Formula & Symmetry & Functional & Remark & Formation energy from the elements [eV per atom] & experiment \\
\hline
K2PtF6 & Fm-3m & rev-vdW-DF2 & doubtful: it includes the strain energy of another functional's geometry & -2.26 & K2PtF6 (P-3m1): formation enthalpy -2055 kJ/mol (at 298 K, by solution calorimetry) \\
BiGaO3 & Cm & HSE06 & - & -1.56 & - \\
CaLa2Au & R-3m & r2SCAN+rVV10 & doubtful: it includes the strain energy of another functional's geometry & -0.29 & - \\
NaTlSSe & I212121 & PBEsol & - & -0.54 & - \\